Simulation summary

DFT (PBEsol) predicts that HfTi$_2$Al$_4$ (space group I4/mmm) has a formation energy from the elements of -0.40 eV per atom. SevenNet-l3i5+D3(BJ) (machine-learned potential) predicts that SrVF$_6$ (space group R$\bar{3}$m) has a lowest zone-centre optic mode frequency (negative when imaginary) of -30.77 cm-1. rev-vdW-DF2 predicts that L11 PtPd has a calculated band-gap energy of 0.00 eV. PET-OMAD-S (machine-learned potential) predicts that Hf$_2$ZrTi$_3$Nb$_3$Ga$_3$ (space group Cmm2) has a bulk modulus B$_0$ of 116 GPa. r2SCAN meta-GGA predicts that Ba$_3$SrZn$_4$In$_4$ (space group Pm) has a density of electronic states g(E) within roughly 0.4 eV on either side of the Fermi level of 0.584 states/eV per atom, a maximum zone-centre vibrational frequency of the computational cell of 141.0 cm-1 and an enthalpy of mixing ΔH$_{mix}$ from the C2/m end members BaZnIn and SrZnIn of 3.997 meV per atom. HSE06 hybrid DFT predicts that BaMgCu2 (space group R3m) (remark: without LO-TO splitting) has a highest-frequency Γ mode without LO–TO splitting of 223 cm-1. r2SCAN meta-GGA predicts that Os2B3 (space group P63/mmc) has a volumetric mass density of 14.34 g/cm3, an average nearest-neighbor distance ⟨d$_{NN}$⟩ of 2.067 Å, a cell parameter a of 2.928 Å, a c-axis lattice parameter of 12.88 Å and a mean Os-site bond distance (CN = 7) of 2.201 Å. When Os2B3 (P63/mmc) is measured, the density is 14.48 g/cm³ (hexagonal, theoretical density from lattice) and a = 2.91, c = 12.91 Å (hexagonal). DFT (PBEsol) gives CdMg$_2$S$_2$Se (space group R3m) a formation energy from the elements of -1.11 eV per atom. rev-vdW-DF2 predicts that Mo3Ru2Cu (space group P4/mmm) has a density of electronic states g(E) within roughly 0.2 eV on either side of the Fermi level of 0.943 states/eV per atom. PET-OMat-S (machine-learned potential) gives PbZn₃TeSSe₂ (space group Cm, #8) a Hill shear modulus of 15.33 GPa, a polycrystalline Young's modulus (Hill) of 40.57 GPa, a maximum zone-centre vibrational frequency of the computational cell of 257.6 cm-1, a Poisson's ratio from the Hill-averaged bulk and shear moduli of 0.323, a speed of sound (longitudinal, polycrystalline) of 3.239 km/s and a polycrystalline transverse sound velocity of 1.657 km/s. DFT (PBEsol) predicts that silicon(IV) oxide (space group C222$_1$) (+4.5% axial strain in the [001] direction) (remark: without LO-TO splitting) has a highest-frequency Γ mode without LO–TO splitting of 1216 cm-1. As measured, unstrained SiO2 (rutile (stishovite), P42/mnm) has a highest zone-centre phonon of 967 cm⁻¹ (Raman scattering). r2SCAN meta-GGA gives Mg$_4$ZnSe$_5$ (space group I$\bar{4}$m2) a cell parameter a of 4.154 Å, a c-axis lattice parameter of 29.51 Å, a volumetric mass density of 3.636 g/cm3 and an average nearest-neighbor distance ⟨d$_{NN}$⟩ of 2.540 Å.